DFT results

When the HfSiC2(11-20) surface in R3m (t_film = 9.8 Å) is calculated with HSE06@PBE, the ionization energy is 4.14 eV.
When the ordered Mg0.5Zn0.5O(11-20) surface in P3m1 (t_film = 8.2 Å) is calculated with HSE06@PBE, the ionization energy is 7.21 eV.
In experiments on SnSe (orthorhombic (GeS-type, Pnma)), the ionisation energy is 4.92 eV ((100) face, XPS secondary cut-off). We ran GGA-PBEsol on the rock-salt tin monoselenide(110) surface in Fm-3m (t_film = 8.4 Å) and found that its ionization energy is 4.53 eV.
As measured, the (110) surface of GaAs (F-43m) has an ionisation energy of 5.47 eV (single crystal, (110) face, cleaved surface, photoelectric yield spectra). We ran GGA-PBE on the zinc-blende gallium(III) arsenide(110) surface (t_film = 4.1 Å) and found that its ionization energy is 5.22 eV.
When an atomically thin sheet of ordered AlTe0.25Se0.25S0.5 is calculated with DFT-LDA (remark: doubtful), the ionization energy is 5.38 eV.
We ran GGA-PBEsol on the KFeCl3(001) surface in Pnma (t_film = 14.2 Å) and found that its ionization energy is 4.06 eV.
Experiment gives SiO2 (amorphous) an ionisation energy of 9.4 eV. When the (0001) surface of alpha-quartz SiO2 in P3221 (9.1 Å film) is calculated with PBE0@PBE, the ionization energy is 10.14 eV.
In the lab, SnS2 (P-3m1) shows an ionisation energy of 6.54 eV. We ran rev-vdW-DF2 on an atomically thin sheet of 2H-tin(IV) sulfide (1 monolayer) and found that its ionization energy is 6.92 eV.
We ran GGA-PBE on the (100) surface of ZrO2 in P42/nmc (3.6 Å film) and found that its ionization energy is 6.06 eV.
When the zinc-blende Sn0.5Ge0.5(110) surface (hydrogen-terminated film, 8.6 Å thick) is calculated with GGA-PBEsol, the ionization energy is 4.47 eV.
When the Li2HfN2(10-11) surface in P-3m1 (t_film = 7.5 Å) is calculated with PBE0@PBE, the ionization energy is 4.47 eV.
When an atomically thin sheet of ordered AlTe0.5Se0.5 in R3m (2 layers thick) is calculated with r²SCAN+rVV10 (remark: doubtful), the ionization energy is 5.36 eV.
When the calcium nitride chloride(11-20) surface in R-3m (t_film = 7.2 Å) is calculated with r²SCAN+D3(BJ)-ATM, the ionization energy is 2.92 eV.
When an atomically thin sheet of SnBiSbTe4 is calculated with HSE06 hybrid DFT (remark: doubtful), the ionization energy is 5.23 eV.
We ran PBE0@PBE on a (110) film of LiSi2N3 (about 9 Å thick (on the ordered crystal's own axes)) and found that its ionization energy is 6.81 eV.
When the P_{Se} defect in a sheet of molybdenum diselenide (with 4.17% phosphorus) is calculated with HSE03, the ionization energy is 5.58 eV.
When the InAl2P2As(100) surface in Imm2 (t_film = 6.0 Å) is calculated with PBE0@PBE, the ionization energy is 6.18 eV.
We ran r2SCAN meta-GGA on the ordered Ga0.5Al0.5As(11-20) surface in R3m (t_film = 10.0 Å) and found that its ionization energy is 5.38 eV.
We ran GGA-PBE on an atomically thin sheet of lithium hydroxide in P4/nmm (1 monolayer) and found that its ionization energy is 4.78 eV.
When the (100) surface of MgZn2O3 in C2/m (13.4 Å film) is calculated with PBE+D3(BJ), the ionization energy is 4.54 eV.
We ran HSE06@PBE on the BeZnO2(110) surface in I-42d (t_film = 4.6 Å) and found that its ionization energy is 7.66 eV.
When the ordered Mg0.25Zn0.75O(010) surface in Amm2 (t_film = 7.9 Å) is calculated with GGA-PBE, the ionization energy is 5.85 eV.
Experimentally, Sn3N4 (Fd-3m) has an ionisation energy of 5.9 eV (film). We ran RPBE on the β-tin(IV) nitride(0001) surface (t_film = 8.6 Å) and found that its ionization energy is 5.38 eV.
When an atomically thin sheet of ZrSnS4 in P2/m (2 layers thick) is calculated with PBE+D3(BJ), the ionization energy is 6.55 eV.